Simulation summary

[PBEsol] ordered Li0.5Na0.5PbBr2.5Cl0.5 in P1, triclinic: mean electron mass = 1.10 electron masses
[r2SCAN] NaGeSbO5 in C2/c, monoclinic: lattice constant a = 6.743 Å, lattice constant b = 8.904 Å, lattice constant c = 7.248 Å [experiment: a = 6.712, b = 8.881, c = 7.211 Å (on the paper's own axes)]
[r2SCAN] PdCoLa4 in P2/m, monoclinic (remark: doubtful: it includes the strain energy of another functional's geometry): energy of mixing from La2Pd and La2Co in the R-3m structure = -21.76 meV/atom
[HISS] InSn2AgTe4 in P2/m, monoclinic: density of states within about 0.4 eV of the Fermi level = 0.294 states/eV per atom